crystal  symmetry  case  measured  functional  result
rhombohedral Rh2Pt3Cu2  R3m, rhombohedral  -  -  r2SCAN meta-GGA  V/N 14.0 Å^3/atom
triclinic C18H10S4  P-1, triclinic  pressurized to 4 GPa  -  r2SCAN+D3(BJ)  a 6.583 Å; b 6.938 Å; lattice parameter c 7.825 Å; D_calc 1.853 g/cm^3; mean distance to the closest neighbouring atom 1.235 Å; minimum first-shell coordination distance d_min of S 1.641 Å
hexagonal LiEuBi  P6_3/mmc, hexagonal  -  -  HSE06 hybrid DFT  calculated Eg 0.00 eV
trirutile-type Li2TiF6  -  +1.6% isotropic strain within the (100) plane  -  HSE12  calculated Eg 7.34 eV
tetragonal PdAgSn4  P4/mmm, tetragonal  -  -  PET-OMAD-S (machine-learned potential)  shear modulus (VRH average) 8.68 GPa; E_Hill 25.02 GPa; single-crystal elastic constant C11 82.28 GPa; single-crystal elastic constant C12 72.12 GPa; single-crystal elastic constant C13 58.41 GPa; single-crystal elastic constant C33 89.58 GPa
tetragonal Fe9Co2Pd  P4/mmm, tetragonal  -  -  DFT (PBEsol)  E_form 0.03 eV atom⁻¹
AlBi2Se4  R-3m  on the lattice of InBi2Se4  -  r2SCAN meta-GGA  density of states within about 0.2 eV of the Fermi energy 0.538 states/eV per atom
trigonal ordered Hf0.25Zr0.75P  P-3m1, trigonal  sheared by +3.38% between the [11-20] and [1-100] axes  -  r2SCAN meta-GGA  mean distance to the closest neighbouring atom 2.599 Å; minimum first-shell coordination distance d_min of P 2.558 Å; distance from phosphorus to the furthest atom in its first coordination sphere 2.743 Å
rhombohedral Zr6CAs  R-3, rhombohedral  -  -  DFT-LDA  density of states within about 0.2 eV of the Fermi energy 0.813 states/eV per atom
Ba3GeO  Pm-3m  -  -  MACE-MPA-0 (machine-learned potential)  shear modulus (VRH average) 21.99 GPa; E_Hill 55.99 GPa; single-crystal elastic constant C11 78.58 GPa; single-crystal elastic constant C12 22.39 GPa; single-crystal elastic constant C44 18.66 GPa; ν (Hill average) 0.273
CaIn2S4  R3m  -  -  DFT-LDA  electron effective mass 0.22 m₀
monoclinic Y2O3  -  +4.5% isotropic strain within the (010) plane  Y2O3 (C2/m): a = 13.892, b = 3.494, c = 8.614 Å (synchrotron powder XRD, on the paper's own axes); unstrained Y2O3 (monoclinic, C2/m): density 5.43 g/cm³  r2SCAN meta-GGA  a 14.58 Å; b 3.387 Å; lattice parameter c 9.002 Å; D_calc 5.142 g/cm^3; mean distance to the closest neighbouring atom 2.266 Å; minimum first-shell coordination distance d_min of Y 2.229 Å
Mn3Fe3PdNi  C2/m  -  -  MS-PBEl  net magnetization 2.09 μB per atom
tetragonal Cu4AgAl5  P4/mmm, tetragonal  -  -  r2SCAN meta-GGA  D_calc 6.006 g/cm^3; mean distance to the closest neighbouring atom 2.603 Å
SnGeSe2  P4/mmm  -  -  DFT-LDA  shear modulus (VRH average) 42.63 GPa; E_Hill 104.5 GPa; single-crystal elastic constant C11 117.9 GPa; single-crystal elastic constant C12 63.26 GPa; single-crystal elastic constant C13 8.85 GPa; single-crystal elastic constant C33 172.6 GPa
AgAlS2  R3m  -  -  PET-MAD-S 1.6 (machine-learned potential)  E_form -0.85 eV atom⁻¹